ordered CdSe0.25Te0.75 (P3m1); SCAN; average volume per atom 33 Å³/atom
IrCoNi2Si4 (Pm), +2.4% biaxial strain in the (001) plane, other dimensions held; GGA-PBEsol; average DOS within approximately ±0.2 eV of the Fermi level 0.364 states/eV per atom; strain energy per atom 19.25 meV atom⁻¹; ⟨σ_∥⟩ (tension positive) 9.980 GPa
HfZrCoP (P21/m); MACE-MPA-0 (machine-learned potential); incompressibility 141 GPa
Sn3Ge2C (P3m1); rev-vdW-DF2; average volume per atom 23 Å³/atom
zinc-blende GaN; GGA-PBE; static k value 11 [lab value: static permittivity = 9.4 (zincblende, 300 K)]
ordered Ga1.5Al0.5O3 (Cm); GFN1-xTB (tight binding); average volume per atom 11 Å³/atom
HfNF (F-43m); r²SCAN+D3(BJ)-ATM; average electron effective mass 1.17 m₀
Au5AgSn6 (P-3m1); vdW-DF; calculated E_gap 0.0 eV
TiSn2S3Se3 (P3m1), -1.6% biaxial strain in the (0001) plane; r²SCAN+D3(BJ); average DOS within approximately ±0.2 eV of the Fermi level 0.067 states/eV per atom; strain energy per atom 5.988 meV atom⁻¹; ⟨σ_∥⟩ (tension positive) -2.533 GPa
HfZr3N4 (C2/m), -3% uniaxial strain along [100]; GGA-PBE; average DOS within approximately ±0.2 eV of the Fermi level 0.319 states/eV per atom; strain energy per atom 11.18 meV atom⁻¹; axial stress under uniaxial loading (tensile positive) -9.809 GPa
TiSiC2 (R3m), biaxial ε_∥ = -2%, (0001) plane; PET-MAD-S 1.6+D3(BJ) (machine-learned potential); strain energy per atom 13.09 meV atom⁻¹; ⟨σ_∥⟩ (tension positive) -9.327 GPa
antifluorite Li2O, biaxial ε_∥ = -1.6%, (111) plane; rigid-ion Morse (force field); average volume per atom 8 Å³/atom [lab value: unstrained Li2O (Fm-3m): volume = 8.26 Å³/atom (diffraction)]
Ru5CoSi2Ge (Amm2); GGA-PBEsol; total magnetic moment per atom 0.2 μB/atom
MgTe (F-43m); DFT-LDA; ρ_calc 3.906 g/cm3; mean nearest-neighbour distance 2.758 angstrom; unit-cell edge length a 6.369 angstrom; average of the 4 shortest interatomic distances from the Mg site 2.758 angstrom [lab value: a = 6.42 Å (zincblende); MgTe (wurtzite, P63mc): density = 3.85 g/cm³]
AlAsO4 (P3121), +4.5% biaxial strain in the (0001) plane; SevenNet-l3i5+D3(BJ) (machine-learned potential); strain energy per atom 10.18 meV atom⁻¹; ⟨σ_∥⟩ (tension positive) 2.459 GPa
face-centered cubic Pt, at 4.5 GPa; GGA-PBE; average DOS within approximately ±0.2 eV of the Fermi level 1.823 states/eV per atom; Fermi velocity averaged over the Fermi surface 4.234 10⁵ m/s; direction-averaged Drude plasma frequency 8.664 eV; ρ × λ (directional average) 3.531 10⁻¹⁶ Ω m² [lab value: Pt (Fm-3m) at ambient pressure: plasma energy = 5.15 eV (Drude fit by eye to infrared optical constants)]
ZrSeS, 2D sheet, cell parameters taken from SnSeS; GGA-PBE; VBM depth below vacuum 6.0 eV
ordered CsGe0.5Sn0.5BrCl2 (I4/mmm); PET-MAD-S 1.6 (machine-learned potential); average volume per atom 33 Å³/atom
Fe7Co5Ni2 (P2/m), (001) plane strained biaxially by +2%, remaining dimensions unchanged; GGA-PBEsol; mean nearest-neighbour distance 2.435 angstrom; shortest Co–neighbor distance in the first coordination shell 2.406 angstrom; longest Co bond length in the first coordination shell 2.912 angstrom
EuPrCoGa7 (P4mm); PBE+U; unit-cell edge length a 4.298 angstrom; unit-cell edge length c 10.77 angstrom
cubic Laves phase CaAl2; PET-OMAD-S (machine-learned potential); incompressibility 54 GPa [lab value: bulk modulus = 47 GPa]
Sr2HfNbO6 (P4/mmm); r²SCAN; average DOS within approximately ±0.2 eV of the Fermi level 0.230 states/eV per atom
HfZrSi2O8 (C2/m); GGA-PBE; average volume per atom 10 Å³/atom
rutile SnO2, uniaxially strained by -0.8% along [001]; MACE-MPA-0 (machine-learned potential); softest optical mode frequency at q = 0 (negative if unstable) 111.2 cm-1
Sr3HfTiO7 (I4mm); GGA-PBE; calculated E_gap 1.9 eV
TiCrCN (R3m), cell parameters taken from TiMoCN; GGA-PBE; mean nearest-neighbour distance 2.098 angstrom; average of the 6 shortest interatomic distances from the Cr site 2.153 angstrom
La2CoAlO6 (P4/mmm), biaxial ε_∥ = +2%, (100) plane; GGA-PBE; average volume per atom 11 Å³/atom
RhCo (P3m1); DFT-LDA (remark: not the ground state); total magnetic moment per atom 0.9 μB/atom
ZrGeTe (P4/nmm), uniaxially strained by -2.4% along [001]; r²SCAN+rVV10 (remark: doubtful: the gap is so narrow that the bands may be crossed or inverted); calculated minimum direct band gap 0.165 eV
Ba2SrTi3O9 (Cmmm), at 5 GPa; GLLB-SC (remark: doubtful); hole effective mass (harmonic mean over directions) 1.365 m₀
Pd2GeSi (P4/mmm), at 8 GPa; LDA (VWN); average DOS within approximately ±0.2 eV of the Fermi level 0.463 states/eV per atom; Fermi velocity averaged over the Fermi surface 7.014 10⁵ m/s
ordered AlTa0.5Nb0.5O4 (Cm); DFT-LDA (remark: doubtful); hole effective mass (harmonic mean over directions) 1.285 m₀